tetragonal AgInSnTe4 (I-4) was studied in r²SCAN, where its volume equals 35.2 Å³/atom.
Within MACE-MPA-0 (machine-learned potential), Sc2Rh4CdAl (P4/mmm) is found to have a formation energy of -0.86 eV/atom.
Within r²SCAN+SOC, MnNiSn4 (P4/mmm) (remark: not the ground state) is found to have a computed band gap of 0.00 eV.
Within GGA-PBEsol, In2B2As3P (Fmm2) is found to have a density of states within about 0.2 eV of the Fermi level of 0.047 states/eV per atom.
Within r²SCAN, orthorhombic TeO2 (Ima2) is found to have a volume of 16.8 Å³/atom. In experiments on TeO2 (P41212), the volume is 14.66 Å³/atom (diffraction).
Within SevenNet-0 (machine-learned potential), monoclinic AuPF6 (C2/c) (remark: doubtful: it relaxed to a cell whose proportions differ from the given one's by over 8%; without LO-TO splitting) is found to have a highest zone-center phonon of 904 cm-1.
Within PBEsol+DMFT, orthorhombic FeNiSe2 (Pnnm) is found to have a largest lasting moment of a d shell in the paramagnet of 1.677 μB, a largest instantaneous moment of a d shell of 2.274 μB and a mass enhancement of the quasiparticles of 2.756.
tetragonal Ti2MoCo6Al3 (P4/mmm) was studied in mBEEF (remark: doubtful: it includes the strain energy of another functional's geometry), where its formation energy equals -0.51 eV/atom.
Ta3B2 (P4/mbm) was studied in r²SCAN+rVV10, where its computed band gap equals 0.00 eV.
Within GGA-PBEsol, monoclinic Mg3ZnS3Te (Pm) is found to have a median energy of the optical transitions of 5.856 eV.
trigonal Sr3Y2MoO9 (P-3m1) was studied in B1WC, where its computed band gap equals 3.13 eV.
tetragonal FePt6In (P4/mmm) was studied in PET-OMat-S (machine-learned potential) (remark: without LO-TO splitting), where its highest zone-center phonon equals 194 cm-1.